MgCoIrSn in F-43m, -3% biaxial strain in the (110) plane | MACE-MPA-0 (machine-learned potential) | V/N 14.8 Å³ per atom
B2 AgSc in Pm-3m | DFT-PBEsol | V/N 19.3 Å³ per atom; vs experimental value: volume = 19.86 Å³/atom (diffraction)
HfZrPdS6 in P1, +1% biaxial strain in the (010) plane | HSE06+D3 | V/N 21.1 Å³ per atom
antimony(V) oxide in Pbam | DFT-PBEsol | V/N 12.4 Å³ per atom; vs experimental value: Sb2O5 (C2/c): volume = 11.37 Å³/atom (diffraction)
HgCdSSe in Cm | BLYP | V/N 30.3 Å³ per atom
Mn2FeAs in F-43m | PET-OMat-S (machine-learned potential) | V/N 11.7 Å³ per atom
Al6NAs5 in R3 | DFT-r2SCAN | V/N 20.1 Å³ per atom
URh2Si2 in P4/nmm | DFT-PBEsol | V/N 15.9 Å³ per atom; vs experimental value: URh2Si2 (I4/mmm): volume = 16.10 Å³/atom (diffraction)
Fr2AsOF5 in I4mm, -1.6% uniaxial strain along [110] | PET-MAD-S 1.6 (machine-learned potential) | V/N 21.1 Å³ per atom
V5P6 in Cmmm | DFT-PBEsol | V/N 12.8 Å³ per atom
Ba2FeF6 in I4/mmm | DFT-r2SCAN | V/N 15.2 Å³ per atom
V4W in R-3m, at 3 GPa | DFT-r2SCAN | V/N 13.6 Å³ per atom
W4MoGe3 in I4/mcm | DFT-r2SCAN | V/N 15.1 Å³ per atom
stannite Cu2CdGeTe4, -1% uniaxial strain along [001] | DFT-PBEsol | V/N 27.8 Å³ per atom
Cs3MoO3H3 in R3, +1% uniaxial strain along [1-100] | MACE-MPA-0 (machine-learned potential) | V/N 21.5 Å³ per atom
Pb7STe6 in R-3m | MACE-MPA-0 (machine-learned potential) | V/N 34.2 Å³ per atom